Calculated properties

Crystal  Symmetry  Case  Theory  Average volume per atom [Å3/atom]  measured
TaNbPt2Pd8  C2/m  -  HISS  15.1  -
orthorhombic BeZn<sub>2</sub>S<sub>3</sub>  Imm2  under 6 GPa pressure  LDA  15.9  -
orthorhombic Y<sub>5</sub>SbBi<sub>4</sub>  Immm  -  MS-PBEl  31.1  -
CdMg3S2Te2  Pm  -0.75% biaxial strain in the (001) plane  PET-MAD-S 1.6 (machine-learned potential)  28.1  -
trigonal Al<sub>2</sub>AsSb  P3m1  (0001)-plane biaxial strain: -1%  LDA+SOC  25.1  -
monoclinic Nb<sub>10</sub>GaGe  C2/m  -  HSE06  17.3  -
hexagonal Ir<sub>2</sub>Si<sub>3</sub>  P6<sub>3</sub>/mmc  -  HSE06  15.1  -
rocksalt TaC  -  uniaxial strain ε = +3% along [111]  HSE06  11.2  unstrained TaC (Fm-3m): volume 11.04 Å³/atom (diffraction)
hexagonal Ti<sub>2</sub>Te  P6<sub>3</sub>/mmc  -  r²SCAN  20.2  -
tetragonal Ga<sub>2</sub>AlP<sub>2</sub>As  I-4m2  -  r²SCAN  21.1  -
trigonal Al<sub>3</sub>B<sub>3</sub>P<sub>4</sub>As<sub>2</sub>  P3m1  -  PBEsol  16.6  -
PbHgS2  P3m1  -  LDA  28.4  -
LuWO4  Cmmm  -  PET-OMat-S (machine-learned potential)  13.0  -
tetragonal WPtAg  P4/nmm  (001)-plane biaxial strain: +2.4%  r²SCAN+D3(BJ)-ATM+SOC  16.2  -
tetragonal Pt<sub>2</sub>CoAl<sub>3</sub>  P4/mmm  -  MS0  13.2  -
tetragonal SrCu<sub>2</sub>O<sub>2</sub>  I4<sub>1</sub>/amd  uniaxial strain ε = +0.8% along [110]  r²SCAN  14.6  -